Simulation summary

| Compound | Symmetry | System | Method | Result | lab value |
|---|---|---|---|---|---|
| Ge<sub>2</sub>SeS | No. 26 | start: r²SCAN | GW (G₀W₀@r2SCAN) | theoretical electronic band gap 1.7 eV | Ge2SeS (alloy, Pnma): band gap = 1.38 eV (polarised absorption and photoreflectance) |
| GeTe2 | P-3m1 | - | r2SCAN+rVV10 | B<sub>0</sub> 59 GPa | - |
| MgGeP<sub>2</sub> (magnesium germanium phosphide) | No. 122 | (110) face | r²SCAN | r2SCAN molecular adsorption energy of H<sub>2</sub> -0.14 eV | - |
| Al3BC3 | P63/mmc | - | r2SCAN+rVV10 | G 60 GPa; tensile modulus 160 GPa | Al3BC3 (phase not stated): shear modulus = 64 GPa (ceramic), Young's modulus = 163 GPa (ceramic) |